DFT results

| Compound | Space group | System | experiment | Method | Remark | Cell volume per atom [Å³ per atom] |
|---|---|---|---|---|---|---|
| Bi1 Fe2 O6 Ru1 | R3 | - | - | DFT (PBEsol) | - | 11.3 |
| NbSiC2 | P63mc | - | - | AM05 | - | 12.1 |
| Nb6V4Pt5 | P42/mnm | - | - | DFT (PBE) | - | 16.1 |
| Co3 Li2 O8 Sb1 | R$\bar{3}$m | - | - | MACE-MPA-0 (machine-learned potential) | - | 10.1 |
| Co5 Pd3 | Pm | -0.5% equibiaxial strain in (100) | - | DFT (PBEsol) | - | 12.1 |
| CuVTeSe | Pmm2 | - | - | MACE-MPA-0 (machine-learned potential) | doubtful: it relaxed to a cell whose proportions differ from the given one's by over 8% | 25.2 |
| Hg1 S4 Si1 Zn1 | I$\bar{4}$ | - | - | PET-OMAD-S (machine-learned potential) | - | 22.0 |
| silica | P2$_{1}$3 | - | volume = 15.29 Å³/atom (diffraction) | BKS (force field) | - | 14.1 |
| Ge1 Ni1 Ti1 V1 | Pmn2$_{1}$ | - | - | optB88-vdW | - | 13.9 |
| Co1 Nb1 Ni1 Ru1 | Pmmm | - | - | PET-OMat-S (machine-learned potential) | - | 13.2 |
| C1 Ge6 Si5 | P3m1 | pressurized to 5 GPa | - | GFN1-xTB (tight binding) | - | 20.1 |
| N8 Si3 Zr3 | R$\bar{3}$m | - | - | BLYP | - | 11.4 |
| Co3 Nb2 Ru3 | P$\bar{4}$m2 | [100] axis strained uniaxially by -0.5% | - | DFT (PBEsol) | - | 12.9 |
| As2 Be2 Ca1 | P$\bar{3}$m1 | - | - | r2SCAN meta-GGA | - | 17.7 |
| Ta5P6 | P63/mcm | +3% uniaxial strain along [11-20] | - | PET-OMat-S (machine-learned potential) | - | 17.0 |
| Al1 Bi1 S3 | R3c | - | - | optB88-vdW | - | 22.2 |
| hcp ruthenium | P6$_{3}$/mmc | pressurized to 5 GPa | Ru (P63/mmc) at ambient pressure: volume = 13.55 Å³/atom (diffraction) | SevenNet-0 (machine-learned potential) | - | 13.7 |
| In5AlP4As2 | Cm | +1% biaxial strain in the (001) plane | - | PET-MAD-S 1.6 (machine-learned potential) | - | 26.0 |
| Nb1 O6 Sr2 Zr1 | P4/mmm | - | - | DFT (PBE) | - | 13.9 |
| molybdenum phosphide | P6$_{3}$/mmc | [1$\bar{1}$00] axis strained uniaxially by -1.5% | unstrained MoP (P-6m2): volume = 14.35 Å³/atom (diffraction) | PET-OMAD-S (machine-learned potential) | - | 14.0 |
| Mo4 S1 Se7 | P3m1 | -0.8% equibiaxial strain in (0001) | - | GFN1-xTB (tight binding) | doubtful: it relaxed to a cell whose proportions differ from the given one's by over 8% | 19.7 |
| Ga2 Ru2 Th1 | I4/mmm | - | - | AM05 | - | 17.8 |
| Bi1 Sn1 | I$\bar{4}$m2 | - | - | DFT (PBE) | - | 31.6 |
| Bi5 K4 Mn1 Rb2 | Pmmn | - | - | DFT (PBE) | - | 44.3 |